Calculated properties

Within r2SCAN+rVV10, TiAuAl (space group #187) is found to have a volume of 16 Å3/atom.
IrNi2Ge4 (space group R-3m) was studied in vdW-DF2, where its mean density of states in a window of roughly ±0.2 eV centred on E_F equals 0.348 states/eV per atom.
SnO2 (space group #182) was studied in HSE06, where its volume equals 25 Å3/atom. As measured, SnO2 (P42/mnm) has a volume of 11.92 Å³/atom (diffraction).
Within HSE06, ZrScRh10 (space group #12) is found to have a volume of 14 Å3/atom.
Within PBEsol, Ca2FeCo3Si2P2 (space group C2) is found to have a longitudinal sound speed in the polycrystalline material of 7.080 km s⁻¹, a polycrystalline shear wave velocity of 4.326 km s⁻¹ and a θ_D from elastic constants of 590.5 K.
Within PBEsol, ZrNbAl4 (space group #216) is found to have a mean density of states in a window of roughly ±0.2 eV centred on E_F of 0.382 states/eV per atom, a G_Hill of 97.35 GPa, a VRH Young's modulus of 234.8 GPa, a C11 of 271.3 GPa, a C12 of 64.17 GPa and a C44 of 93.41 GPa.
GeSiC2 (space group P-4m2) (+2% biaxial strain in the (001) plane) was studied in r2SCAN, where its volume equals 11 Å3/atom.
PdMgSn (space group #216) was studied in r2SCAN, where its density equals 6.622 g cm⁻³, its average nearest-neighbour interatomic distance equals 2.729 Å, its lattice parameter a equals 6.301 Å and its mean Mg-site bond distance (CN = 4) equals 2.729 Å.
Within HSE12, CaZn5Te6 (space group P-31m) is found to have a calculated band gap of 0.0 eV.
Ca2Si (space group Fm-3m) (+1.5% uniaxial strain along [001]) was studied in PBEsol, where its elastic strain energy equals 1.655 meV per atom and its stress along the uniaxial loading direction (positive for tension) equals 1.200 GPa.
Within r2SCAN, Fe5CoAl3Si3 (space group #44) is found to have a calculated band gap of 0.0 eV.
Cu2AlBS4 (space group I-4) was studied in optB86b-vdW, where its calculated minimum direct band gap equals 1.942 eV.
Within r2SCAN+SOC, Ti2Pt (space group #139) is found to have a mean density of states in a window of roughly ±0.2 eV centred on E_F of 0.537 states/eV per atom and a mean Fermi speed of 4.976 10⁵ m/s.
Within HSE06, Y2N (space group #166) (same cell size and shape as In2N) is found to have a lowest zone-centre optic mode frequency (negative when imaginary) of 58.47 cm-1.
Within PBEsol, CuInAlGa3O8 (space group #160) is found to have a B_0 of 175 GPa.
CsCdClBr2 (space group P21/m) was studied in PBEsol, where its B_0 equals 18 GPa.
LiHgCl3 (space group C2/m) was studied in HSE06+D3(BJ), where its ΔH_f equals -1.2 eV/atom.
AgCuAl2S4 (space group #121) was studied in HISS, where its θ_D from elastic constants equals 351.2 K.
Within HSE06, ordered KMg0.5Cd0.5P (space group #115) is found to have a calculated minimum direct band gap of 1.791 eV.
Within r2SCAN, ZnAlAsS (space group #160) (biaxial ε_∥ = -3.6%, (0001) plane) is found to have a volume of 20 Å3/atom.
Within r2SCAN, CdAlBiTe (space group #8) is found to have a volume of 34 Å3/atom.
Within rVV10, ZrW2S5Se (space group #8) (pressure: 4.5 GPa) is found to have a calculated band gap of 0.0 eV.
CuAlI4 (space group #82) was studied in PBEsol (remark: doubtful), where its orientationally averaged effective hole mass (harmonic average) equals 0.936 mₑ.
CaH2 (space group #225) was studied in r2SCAN, where its polycrystalline shear wave velocity equals 4.415 km s⁻¹ and its θ_D from elastic constants equals 612.9 K.
Within TASK, ordered In0.2Ga0.8As0.8P0.2 (space group #44) is found to have an electron band mass of 0.08 mₑ.
trirutile ZnTa2O6 ([001] axis strained uniaxially by -3%) was studied in r2SCAN, where its ε_s equals 36. When unstrained ZnTa2O6 (Pbcn) is measured, the static permittivity is 37.6 (ceramic, microwave frequency).
Mn2FeCoAl8 (space group #139) was studied in HSE06, where its magnetization M equals 0.3 μB per atom.
Within PBEsol, Cu2HgSnS4 (space group I-42m) (+1% uniaxial strain along [110]) is found to have an elastic strain energy of 0.478 meV per atom and a stress along the uniaxial loading direction (positive for tension) of 0.742 GPa.
ordered Mg0.375Zn0.625S0.625Te0.375 (space group #156) was studied in PET-OMat-S (machine-learned potential), where its C44 equals 16.36 GPa, its Poisson's ratio (Voigt–Reuss–Hill average) equals 0.320, its longitudinal sound speed in the polycrystalline material equals 4.427 km s⁻¹, its polycrystalline shear wave velocity equals 2.280 km s⁻¹ and its θ_D from elastic constants equals 260.6 K.
β-WP2 (+2% equibiaxial strain in (001), other strain components zero) was studied in WC, where its mean density of states in a window of roughly ±0.2 eV centred on E_F equals 0.200 states/eV per atom.
Within PBEsol, Mn5Ga (space group #65) is found to have a density of 8.581 g cm⁻³, an average nearest-neighbour interatomic distance of 2.384 Å, a lattice parameter a of 3.818 Å, a b lattice parameter of 9.147 Å, a c-axis length of 3.817 Å and a mean first-shell distance at the Mn site of 2.583 Å.
Within PET-OMAD-S+D3(BJ) (machine-learned potential), ordered In0.125Ga0.875Se0.75S0.25 (space group #156) (pressure: 1.5 GPa) (remark: without LO-TO splitting) is found to have a highest phonon wavenumber at q = 0 (without LO–TO splitting) of 334 cm-1.